First-principles data

hexagonal WC (P6̄m2), in the WN lattice; MACE-MPA-0 (machine-learned potential); Hill shear modulus: 286.2 GPa; modulus of elasticity (Hill average): 739.6 GPa; C11: 995.4 GPa; C12: 421.5 GPa; C13: 371.0 GPa; C33: 1021 GPa [lab value: unstrained WC (P-6m2): shear modulus = 265 GPa, C11 = 720 GPa (single crystal), C12 = 254 GPa (single crystal, ultrasonic pulse-echo), C13 = 267 GPa (single crystal), C33 = 972 GPa (single crystal, ultrasonic pulse-echo); unstrained WC (simple hexagonal, P-6m2): Young's modulus = 696 GPa]
polar orthorhombic ZrO₂; HSE06@PBE; calculated minimum direct band gap: 6.069 eV [lab value: ZrO2 (monoclinic, P21/c): smallest direct gap = 5.3 eV (electron energy loss spectroscopy)]
tetragonal ordered Zn₂Ge₀.₅Si₀.₅O₄ (I4̄), uniaxial [001] strain of -0.75%; PBEsol; m_e*: 0.29 m₀
tetragonal Hf₃SnO₈ (P4̄m2); PBE0@PBE; calculated electronic band gap: 4.61 eV
Rb3Bi (Fm-3m), at 2 GPa; LDA; m_h* (harmonic average over directions): 0.597 m₀
NaScSi₂O₆ pyroxene; PBE; V/N: 11.7 Å³/atom [lab value: volume = 11.38 Å³/atom (diffraction)]
monoclinic LiGaSTe (Pm); PET-OMat-S (machine-learned potential) (remark: doubtful: the cell's symmetry or starting geometry may have kept it from a lower structure); V/N: 26.0 Å³/atom
tetragonal SnZrO₃ (P4mm); r²SCAN; formation energy from the elements: -2.59 eV/atom